Computed values

Compound, Space group, System, Functional, Remark, Result, measured
Pb2ZrFeO6, Fm-3m, -, revPBE, doubtful: it includes the strain energy of another functional's geometry, enthalpy of formation -1.6 eV atom⁻¹, -
ordered MoSe1.5Te0.5, P3m1, "biaxial ε∥ = +1.5%, (0001) plane", LDA (VWN), -, calculated Eg^dir 0.967 eV, "MoSe1.5Te0.5 (alloy, P63/mmc): optical gap = 1.42 eV (1 layer, photoluminescence peak)"
wurtzite LiI, -, -, r2SCAN+D3(BJ), -, calculated VBM–CBM gap 5.1 eV, "LiI (P63mc): optical gap = 6.12 eV (film, exciton spectrum)"
MgO, F-43m, -, GW (G0W0 from PBE), -, calculated Eg^dir 5.585 eV, "MgO (rock salt, Fm-3m): band gap = 7.7 eV"
Hf2TiN3, C2/m, C2/m ordering, DFT (r2SCAN), doubtful: it includes the strain energy of another functional's geometry, energy relative to the Immm ordering 3.091 meV per atom, -
Ti6PtPd, P4/mmm, -, DFT (r2SCAN), doubtful: it includes the strain energy of another functional's geometry, enthalpy of formation -0.4 eV atom⁻¹, -
K2SbNbO6, Pm, applied [100]–[010] shear of +1.5%, DFT-PBEsol, doubtful: it relaxed to a cell whose proportions differ from the given one's by over 8%, me* 0.25 m0, -
PbSe, -, "sheet, biaxial in-plane strain ε = +2.4%", HSEsol, -, calculated VBM–CBM gap 1.9 eV, -
cubic PbZrO3, -, -, DFT-PBEsol, -, V/N 14 Å³ per atom, "PbZrO3 (Pbam): volume = 14.25 Å³/atom (300 K, diffraction)"
Cd2PCl, P4mm, -, DFT (LDA), -, me* 0.23 m0, -
SnSb2S2Te2, -, "sheet, biaxial in-plane strain ε = -1%", r2SCAN+rVV10, doubtful, E_vac − E_VBM 4.5 eV, -
Sc2Ni2SnS, R3m, "+2% equibiaxial strain in (0001), other strain components zero", DFT-PBEsol, doubtful, DOS within ~0.2 eV of EF 0.146 states/eV per atom, -
WCu5, P6322, at p = 3 GPa, DFT (r2SCAN), -, a-axis lattice constant 4.446 Å; cell length c 8.530 Å; mass per unit volume 11.41 g/cm^3; average nearest-neighbor distance 2.552 Å; minimum distance from W to its nearest neighbors 2.567 Å; largest W–ligand distance in the first coordination shell 2.602 Å, -
Y2GeSiO7, C2/m, -, DFT (r2SCAN), doubtful, hole eff. mass (directional harmonic avg.) 2.946 m0, -
GaAlB2N4, P3m1, at p = 2 GPa, DFT-PBEsol, -, DOS within ~0.2 eV of EF 0.354 states/eV per atom, -
NaLiNb2O6, R3, -, DFT-PBE, -, calculated Eg^dir 3.191 eV, -
high-temperature tetragonal La2NiO4, -, -, vdW-DF2, -, calculated VBM–CBM gap 0.0 eV, band gap = 4.0 eV (K2NiF4 type)
VCrCN, R3m, at p = 5 GPa, CHGNet 0.3.0 (machine-learned potential), -, V/N 9 Å³ per atom, -
CaMn2Te3, P-3m1, -, PET-OMat-S (machine-learned potential), not the ground state, enthalpy of formation -0.6 eV atom⁻¹, -
hcp V, P63/mmc, -, DFT-PBE, -, lowest zone-center optical phonon frequency (negative if imaginary) -131.7 cm⁻¹, -
Ti2Ru4IrAl3, P4mm, "biaxial ε∥ = -1.6%, (001) plane", SevenNet-0 (machine-learned potential), -, ΔE vs. the undeformed cell 5.615 meV per atom; avg. in-plane stress (+ = tension) -4.215 GPa, -
HfSn3Se8, P1, -, DFT-PBEsol, -, mass per unit volume 6.613 g/cm^3; average nearest-neighbor distance 2.682 Å; a-axis lattice constant 6.643 Å; length of lattice vector b 6.688 Å; cell length c 6.791 Å; average of the 7 shortest interatomic distances from the Sn site 2.895 Å, -
B1 SiC, -, -, non-SCC DFTB (tight binding), -, arithmetic mean of the Voigt and Reuss shear moduli 247.6 GPa; E_VRH 631.2 GPa; total-energy difference E − E_R3m 897.7 meV per atom; polycrystalline Poisson's ratio ν (Hill average) 0.275; longitudinal wave velocity of the polycrystalline aggregate 16.52 km s⁻¹; vt (polycrystal) 9.206 km s⁻¹, "SiC (6H, P63mc): shear modulus = 194 GPa (ceramic, representative of fully dense polycrystal); SiC (phase not stated): Young's modulus = 480 GPa (whisker), longitudinal speed of sound = 13.06 km/s (approximate), transverse speed of sound = 7600 m/s, or 7.6 km/s (ceramic, 1.8% porosity); SiC (α, P63mc): Poisson's ratio = 0.16 (ceramic, 1% voids, 3.177 g/cm3)"
TiO2, Fd-3m, -, RPBE, doubtful, hole eff. mass (directional harmonic avg.) 1.374 m0, "TiO2 (anatase, I41/amd): hole mass = 0.8 m_e"